Simulation summary

When hexagonal close-packed osmium is calculated with r²SCAN, the density of states N(E) averaged over approximately EF ± 0.2 eV is 0.548 states/eV per atom and the Fermi-surface average of vF is 8.284 10⁵ m/s.
When Ni3Ti2S2 in R-3m is calculated with RPBE, the density of states N(E) averaged over approximately EF ± 0.2 eV is 0.907 states/eV per atom.
We ran optB88-vdW on rock salt zirconium nitride in Fm-3m (at 8 GPa) and found that its density of states N(E) averaged over approximately EF ± 0.2 eV is 0.330 states/eV per atom, its Fermi-surface average of vF is 10.25 10⁵ m/s, its Drude ħω_p (rms average over x, y and z) is 8.854 eV and its directionally averaged resistivity–mean free path product is 6.588 10⁻¹⁶ Ω m². Measurements on ZrN (Fm-3m) find a plasma energy of 7.66 eV (film, 295 K, Drude-Lorentz fit to published optical spectra).
We ran WC on TiNbN2 in P-6m2 and found that its density of states N(E) averaged over approximately EF ± 0.2 eV is 0.616 states/eV per atom and its Fermi-surface average of vF is 2.436 10⁵ m/s.
When bct indium (at 1.5 GPa) is calculated with GGA-PBEsol, the density of states N(E) averaged over approximately EF ± 0.2 eV is 0.432 states/eV per atom, the Fermi-surface average of vF is 15.46 10⁵ m/s, the Drude ħω_p (rms average over x, y and z) is 11.05 eV, the unscreened plasma energy in the basal plane is 11.27 eV, the unscreened plasma frequency along c is 10.59 eV and the directionally averaged resistivity–mean free path product is 6.722 10⁻¹⁶ Ω m². In experiments on In (I4/mmm) at ambient pressure, the plasma energy is 10.9 eV (unrestricted Drude plus two-Lorentz fit).
When TiCoCu2 in P4mm is calculated with r²SCAN (remark: doubtful), the density of states N(E) averaged over approximately EF ± 0.2 eV is 0.526 states/eV per atom.
We ran LDA on C16 Zr2Fe and found that its density of states N(E) averaged over approximately EF ± 0.2 eV is 0.991 states/eV per atom.
When MgRu2 in Fd-3m is calculated with LDA, the density of states N(E) averaged over approximately EF ± 0.2 eV is 1.683 states/eV per atom and the maximum local spin moment is 0.003 Bohr magnetons.
We ran GGA-PBE on WC-type tantalum nitride and found that its density of states N(E) averaged over approximately EF ± 0.2 eV is 0.035 states/eV per atom, its GH is 240.0 GPa, its polycrystalline Young's modulus (Hill) is 582.7 GPa, its single-crystal elastic constant C11 is 634.4 GPa, its single-crystal elastic constant C12 is 203.1 GPa and its single-crystal elastic constant C13 is 145.2 GPa. Experimentally, TaN (hcp) has a Young's modulus of 575.6 GPa.
We ran GGA-PBEsol on RuNbN2 in P-3m1 and found that its density of states N(E) averaged over approximately EF ± 0.2 eV is 0.595 states/eV per atom.
We ran GFN1-xTB (tight binding) on germanium (at 4 GPa) and found that its density of states N(E) averaged over approximately EF ± 0.2 eV is 0.035 states/eV per atom.
We ran MS2 on ZrNb3C4 in Pmmm and found that its density of states N(E) averaged over approximately EF ± 0.2 eV is 0.351 states/eV per atom.
When RuMo in P-3m1 is calculated with optB88-vdW, the density of states N(E) averaged over approximately EF ± 0.2 eV is 0.943 states/eV per atom and the Fermi-surface average of vF is 4.287 10⁵ m/s.
When SrAg2Si2 in I4/mmm is calculated with GGA-PBEsol, the density of states N(E) averaged over approximately EF ± 0.2 eV is 0.290 states/eV per atom, the GH is 48.92 GPa, the polycrystalline Young's modulus (Hill) is 122.9 GPa, the single-crystal elastic constant C11 is 146.6 GPa, the single-crystal elastic constant C12 is 33.96 GPa and the single-crystal elastic constant C13 is 62.06 GPa.
When Pd2AuAgSn in P3m1 is calculated with GGA-PBEsol, the density of states N(E) averaged over approximately EF ± 0.2 eV is 0.415 states/eV per atom, the GH is 23.46 GPa, the polycrystalline Young's modulus (Hill) is 66.30 GPa, the single-crystal elastic constant C11 is 162.5 GPa, the single-crystal elastic constant C12 is 121.6 GPa and the single-crystal elastic constant C13 is 91.08 GPa.
We ran LDA on TiP-type zirconium monoarsenide in P63/mmc (+2% biaxial strain in the (0001) plane, other dimensions held) and found that its density of states N(E) averaged over approximately EF ± 0.2 eV is 0.337 states/eV per atom.
When CdSe in Fm-3m is calculated with TPSS (remark: doubtful), the density of states N(E) averaged over approximately EF ± 0.2 eV is 0.125 states/eV per atom.
When TaVC in P3m1 is calculated with rev-vdW-DF2, the density of states N(E) averaged over approximately EF ± 0.2 eV is 0.375 states/eV per atom and the Fermi-surface average of vF is 2.622 10⁵ m/s.
When Pt7Cu in Fm-3m is calculated with GGA-PBE, the density of states N(E) averaged over approximately EF ± 0.2 eV is 1.264 states/eV per atom.
When AuIn2 in Fm-3m (at 4 GPa) is calculated with GGA-PBE, the density of states N(E) averaged over approximately EF ± 0.2 eV is 0.349 states/eV per atom, the Fermi-surface average of vF is 11.34 10⁵ m/s, the GH is 21.27 GPa, the polycrystalline Young's modulus (Hill) is 58.42 GPa, the single-crystal elastic constant C11 is 101.1 GPa and the single-crystal elastic constant C12 is 64.84 GPa.
We ran r²SCAN on ZrCl2 in Fm-3m and found that its density of states N(E) averaged over approximately EF ± 0.2 eV is 1.892 states/eV per atom, its Fermi-surface average of vF is 1.384 10⁵ m/s, its Drude ħω_p (rms average over x, y and z) is 2.476 eV and its directionally averaged resistivity–mean free path product is 10.98 10⁻¹⁶ Ω m².
We ran r²SCAN on ZrVC2 in R-3m and found that its density of states N(E) averaged over approximately EF ± 0.2 eV is 0.435 states/eV per atom, its Fermi-surface average of vF is 4.137 10⁵ m/s, its Drude ħω_p (rms average over x, y and z) is 4.561 eV, its unscreened plasma energy in the basal plane is 4.252 eV, its unscreened plasma frequency along c is 5.124 eV and its directionally averaged resistivity–mean free path product is 11.28 10⁻¹⁶ Ω m².
When HfTaC2 in P4/mmm is calculated with GGA-PBEsol, the density of states N(E) averaged over approximately EF ± 0.2 eV is 0.268 states/eV per atom, the Fermi-surface average of vF is 7.897 10⁵ m/s, the GH is 222.7 GPa, the polycrystalline Young's modulus (Hill) is 534.4 GPa, the single-crystal elastic constant C11 is 574.3 GPa and the single-crystal elastic constant C12 is 195.6 GPa. In experiments on HfTaC2 (alloy, Fm-3m), the Young's modulus is 549 GPa (95.7% dense).
We ran r²SCAN on In2AlN2Sb in I-4m2 and found that its density of states N(E) averaged over approximately EF ± 0.2 eV is 0.273 states/eV per atom.